First-principles data

## orthorhombic Ca3NAs
PET-MAD-S 1.6 (machine-learned potential) results
E_f: -1.30 eV atom⁻¹

## GeSi3 (space group No. 12), neutral V_Si (next to 1 Ge and 3 Si), 32-atom cell
LDA results
remark: doubtful: a label or description may not fit the structure that was computed
calculated energy separation between the highest filled and lowest empty states: 0.000 eV

## W3SiC4 (space group P-43m)
PET-OMat-S (machine-learned potential) results
E_f: 0.47 eV atom⁻¹

## scandium aluminate (space group No. 161)
PBE results
Debye temperature Θ_D from the average sound velocity: 767.6 K

## Sb2Se3 (space group Pnma)
r²SCAN+D3(BJ) results
remark: doubtful: it includes the strain energy of another functional's geometry
E_f: -0.28 eV atom⁻¹
measured: formation enthalpy = -128 kJ/mol (at 298.15 K, by direct synthesis calorimetry)

## Mo3Se5Te (space group No. 8), 2D slab, 1 layer
HSE06@PBE results
remark: doubtful
ionization potential: 5.15 eV

## Sn3Se2Te (100) (space group No. 71), 8.7 Å film
LDA results
ionization potential: 4.61 eV

## willemite-II silicon nitride, Ce_Si, 1 in 24
SevenNet-l3i5 (machine-learned potential) results
energy of substitution: 1.75 eV